Computed values

With PBEsol, we obtain for TiAuAl₂ in P4/mmm, No. 123 a net moment of 0.00 μB/atom.
Calculations on a crystal of SnS with sodium doping of 10^18.7 per cm³, thermally annealed at 250 °C following 300 °C growth at anion share 1 under hydrogen at 10^0 bar with VASP (PBEsol with hybrid band edges) (remark: hydrogen from H2 or its compound with the anion, whichever gives it the lower chemical potential) yield a log10 of the holes per cm³ of 18.72, an acceptor level of 0.00140 eV, a log10 of the solubility per cm³ of 19.70 and a supersaturation of -0.245 eV.
With r2SCAN, we obtain for Ca(H₂PO₂)₂ (calcium phosphinate) in C2/c, No. 15 a volume of 12.8 Å³/atom.
Calculations on LaOI (lanthanum oxide iodide) in P4/nmm, No. 129 with r2SCAN+rVV10 yield a theoretical band gap of 3.73 eV. Experiment gives it a band gap of 4.82 eV (powder, diffuse reflectance).